- tetragonal KLaHf2O6 (space group #121), +3% uniaxial strain along [001]: vdW-DF mean atomic volume 14 A^3/atom
- rhombohedral Ti3Ni4 (space group #148), +3.38% shear strain between [11-20] and [1-100]: r2SCAN computed E_gap 0.0 eV
- Bi2Sb4Te9 (space group P-3m1), -3% biaxial strain in the (0001) plane: PET-MAD-S 1.6+D3(BJ) (machine-learned potential) elastic strain energy 12.07 meV atom⁻¹, mean in-plane stress (negative in compression) -2.026 GPa
- GdYbAl2O6 (space group P-3m1): HSE06 (remark: 4f moments left out) maximum atom-resolved spin moment 6.835 Bohr magnetons
- YInAl2As4 (space group P4/mmm): r2SCAN crystallographic density D_x 5.385 g/cm3, average distance from each atom to its closest neighbor 2.741 Å, length of lattice vector a 3.934 Å, c lattice constant 11.11 Å, average distance from the Y site to its 6 nearest neighbors 2.807 Å
- trigonal CoZnO2 (space group #156), P3m1 order with 33% unlike pairs: PBE+U net magnetization 0.8 Bohr magnetons per atom
- tetragonal TiTaW2Mo4 (space group #123), +2.25% biaxial strain in the (001) plane: PBEsol mean density of states in a window of roughly ±0.2 eV centred on E_F 0.601 states/eV per atom, elastic strain energy 23.25 meV atom⁻¹, mean in-plane stress (negative in compression) 10.57 GPa
- Nd2CuS4 (space group I4/mmm): r2SCAN (remark: doubtful) mean density of states in a window of roughly ±0.2 eV centred on E_F 0.189 states/eV per atom, DOS spin polarization near E_F 2.31 %
- tetragonal In5P4As (space group #82): PBE+D3 mean atomic volume 27 A^3/atom
- NbBGe2 (space group R3m): LDA (remark: doubtful: it includes the strain energy of another functional's geometry) formation enthalpy 0.1 eV/atom
- monoclinic Zr3TiO6Se2 (space group #6): SCAN (remark: doubtful) harmonic mean of the directional hole effective masses 0.611 m_0
- monoclinic LuScTa2O8 (space group #5), -3% biaxial strain in the (001) plane: r2SCAN+rVV10 computed E_gap 4.2 eV
- TaS2 (tantalum(IV) sulfide), 2D sheet, +4% biaxial strain in its plane: PBE electron work function 5.1 eV
- W2RuFe3 (space group Ama2): PBEsol computed E_gap 0.0 eV
- face-centered cubic gold: r2SCAN mean atomic volume 18 A^3/atom [measured: volume = 16.88 Å³/atom (293 K, diffraction)]
- hexagonal B2NP (space group #187): LDA electron effective mass 0.11 m_0
- YZnGaO4 (space group R3m): BLYP electron effective mass 0.37 m_0
- cubic strontium titanium oxide (space group #221), -3% uniaxial strain along [001], other dimensions held: rigid-ion Morse (force field) elastic strain energy 9.606 meV atom⁻¹, σ_uniaxial (tensile > 0) -8.950 GPa
- orthorhombic Co3Cu3Sn2 (space group #38): SevenNet-l3i5 (machine-learned potential) bulk modulus K 133 GPa
- alpha-Ti (space group P63/mmc), +0.5% uniaxial strain along [1-100]: GFN1-xTB (tight binding) mean atomic volume 18 A^3/atom [measured: unstrained Ti (P63/mmc): volume = 17.66 Å³/atom (diffraction)]
- triclinic Li3NiB3O7 (space group #2): PBE+U length of lattice vector a 3.232 Å, lattice parameter b 8.766 Å, c lattice constant 9.605 Å
- BaSrTi2O6 (space group I4mm), +1.5% uniaxial strain along [100]: PBEsol lowest q = 0 optical phonon frequency ν_opt (minus sign if imaginary) -138.9 1/cm, average ε_∞ 6.383, mean long-wavelength refractive index 2.526 [measured: Ba0.5Sr0.5TiO3 (alloy, Pm-3m): electronic permittivity = 5.48 (298 K, square of refractive index, film deposited at 50% OMR, refractive index squared), refractive index = 2.45 (film, at 470 nm, 298 K)]
- trigonal HfSnSi2O8 (space group #143), at 4 GPa: PET-OMat-S (machine-learned potential) mean atomic volume 19 A^3/atom
- rhombohedral MnB2ZrO6 (space group #148), on the lattice of MgB2ZrO6: PBEsol maximum atom-resolved spin moment 4.366 Bohr magnetons
- SbBiSeTe2, 2D sheet: LDA formation enthalpy -0.2 eV/atom
- moganite (silicon dioxide), +1% uniaxial strain along [001]: PET-OMat-S (machine-learned potential) mean atomic volume 14 A^3/atom [measured: unstrained SiO2 (C2/c): volume = 12.67 Å³/atom (298 K, diffraction)]
- trigonal MgZnO2 (space group #156): LDA computed direct gap E_g,dir 1.950 eV [measured: MgZnO2 (alloy, P63mc): band gap = 4.5 eV (film)]
- tetragonal WGe2 (tungsten digermanide) (space group #139), +1% biaxial strain in the (100) plane: PBE+SOC mean density of states in a window of roughly ±0.2 eV centred on E_F 0.294 states/eV per atom, Fermi velocity averaged over the Fermi surface 4.605 10⁵ m/s
- trigonal Cd4Mn2S3Se3 (space group #156): PET-OMat-S (machine-learned potential) Hill shear modulus 15.28 GPa, Young's modulus (Voigt–Reuss–Hill average) 41.55 GPa, c11 70.66 GPa, c12 42.13 GPa, c13 34.44 GPa, c33 81.07 GPa
- orthorhombic SrCo4CrO7 (space group #36): r2SCAN maximum atom-resolved spin moment 2.840 Bohr magnetons
- tetragonal MgZnSSe (space group #123): r2SCAN crystallographic density D_x 4.562 g/cm3, average distance from each atom to its closest neighbor 2.615 Å, length of lattice vector a 3.698 Å, c lattice constant 5.342 Å, average distance from the Mg site to its 6 nearest neighbors 2.634 Å
- rhombohedral TlBi (space group #166): PBEsol mean atomic volume 30 A^3/atom